compound; symmetry; system; theory; remark; result; experimental value
carbon; Fd-3m, #227; N on C's site at the 30° Shockley partial, Burgers vector 1/6⟨112⟩, line along ⟨110⟩, glide plane (111), core structure: glide set, with its core atoms paired along the line, one defect per 10.1 Å of line; DFT-r2SCAN; this method missed its lab check in Si; "binding energy to the dislocation (positive if they attract, Fermi level 0.07 eV above the valence band) 0.75 eV; binding energy to the dislocation (positive if they attract, Fermi level 4.16 eV above the valence band) 4.07 eV"; -
zero-bias MIM junction of FE HfO2(001) (Pca2_1) with Ru(0001) on both sides; -; 8-cation-plane film, Ru (hcp) strained to match, abrupt contacts, single-domain state, P vs. cubic fluorite; PBEsol on r2SCAN+rVV10 geometries; "the same calculation in HSE06 missed its lab check; the electrode is strained by up to 6.4%"; "electron barrier (interface that the polarization points away from) 2.18 eV; electron barrier (interface that the polarization points toward) 2.37 eV; hole barrier (interface that the polarization points away from) 2.23 eV; hole barrier (interface that the polarization points toward) 2.04 eV"; -
gas-phase reaction Fe(dmbd)(CO)3 → Fe(CO)3 + dmbd; -; dmbd: 2,3-dimethylbutadiene; PBE0-D3(BJ); -; "shortest Fe-C distance to the leaving ligand in the reactant 2.054 Å; longest Fe-C distance to the leaving ligand in the reactant 2.066 Å; total Wiberg-Mayer bond order to the leaving ligand 1.45; Bader charge on the leaving ligand in the reactant -0.25 e; electronic dissociation energy to unrelaxed fragments 449 kJ/mol"; -
shorted metal-ferroelectric-metal structure of Pca2_1 Hf0.5Zr0.5O2(001) with Ta-terminated TaC(111) as top and bottom electrodes; -; NaCl-type TaC strained onto a cation-ordered film of 8 cation planes, sharp-interface monodomain model, polarization relative to the cubic CaF₂-type structure; r2SCAN+rVV10; not checked against measurements; "lower principal strain of the electrode to fit the film (positive if tensile) -4.1 %; higher principal strain of the electrode to fit the film (positive if tensile) -3.8 %"; -
the reaction CH3CHCH* → CH3CCH* + H* on Ru/Si-terminated CsCl-type RuSi(110); -; -; optB88-vdW//rev-vdW-DF2; the same calculation in rev-vdW-DF2 missed its lab check; activation barrier from the adsorbed reactant 0.84 eV; -
gaseous BMe2(iPr); -; name: isopropyldimethylborane; ωB97X-D3(BJ); -; "Hirshfeld charge on the B atom 0.19 e; Hirshfeld charge on each methyl ligand -0.07 e; Hirshfeld charge on the isopropyl ligand -0.06 e"; -
ordinary-density a-SiO2 from a bond-switching model, with one extra In atom; -; charge state +1, ground-state site in each structural model, averaged over models; DFT-r2SCAN; "this method missed its lab check; the glass is a bond-switching model"; distance from In to its nearest atom 2.79 Å; -
B2 AuLu; -; -; DFT-PBEsol; -; lattice constant a 3.478 Å; a = 3.495 Å (diffraction)
amorphous In-Ga oxide (In:Ga = 3:1); -; "O atom (neighbours Ga at 2.06 Å (which has 4 O), In at 2.09 Å (4 O), In at 2.20 Å (6 O), In at 2.63 Å (6 O); 2.82 Å from the defect) at an O vacancy (charge +1; the missing O was bonded to 3 In and 1 Ga; nearest metals Ga at 1.7 Å, In at 1.9 Å, In at 2.4 Å, In at 3.2 Å and Ga at 3.4 Å)"; DFT-r2SCAN; "not checked against measurements; a learned potential made the glass; it may ionize in a larger cell; this form is never the stable one in HSE06"; "isotropic ¹⁷O hyperfine coupling -125 MHz; principal ¹⁷O hyperfine value (smallest in size) -112 MHz; principal ¹⁷O hyperfine value (middle in size) -113 MHz; principal ¹⁷O hyperfine value (largest in size) -150 MHz"; -
wurtzite Al0.75Sc0.25N with Zn on 8.33% of the cation sites and Zr on 8.33% of the cation sites; -; stress-free, one quasi-random Al28Sc12Zr4Zn4N48 cell; DFT-HSE06; -; longitudinal sound speed along c at open circuit 8.22 km/s; -
layered hexagonal phase of GaN with an indium cation fraction of 33.3%, constrained to stay flat; -; epitaxially strained to the (0001) plane of the wurtzite phase at +1% biaxial strain, single Ga32In16N48 SQS; DFT (LDA); not checked against measurements; "lattice constant a 3.301 Å; lattice constant c 5.116 Å"; -
wurtzite AlN; P63mc; interstitial B; DD-RSH-CAM; "a lower state may be missing; a charge may not be stable; this method missed its lab check"; "transition level above valence band (+3/+2) 3.00 eV; transition level below conduction band (+3/+2) 3.40 eV; transition level above valence band (+2/+1) 3.12 eV; transition level below conduction band (+2/+1) 3.28 eV"; -